Calculated properties

Task: estimate the HSE06+D3 result for CrAlSb2 (Imm2) (remark: the magnetic order is undecided).
Answer: maximum local magnetic moment 3.43 μB, J_s 0.00 T and energy gain of the FM state over the most stable alternative spin configuration -13 meV per magnetic atom

Task: estimate the revTPSS result for Cu2Sb-type manganese aluminum germanide (P4/nmm, #129).
Answer: maximum local magnetic moment 2.00 μB, J_s 0.54 T, modulus of the electron spin polarization P(E_F) 22 % and energy gain of the FM state over the most stable alternative spin configuration 9 meV per magnetic atom
Measurements on it find an ordered moment of 1.4 μB (powder, for Mn, neutron diffraction) and a saturation magnetisation of 0.36 T.